Benchmark for C6H8BrN (Pnma)

Volume. Calculations give 10.24 Å³/atom with r²SCAN+rVV10. In the lab it is 10.96 Å³/atom (173 K, diffraction).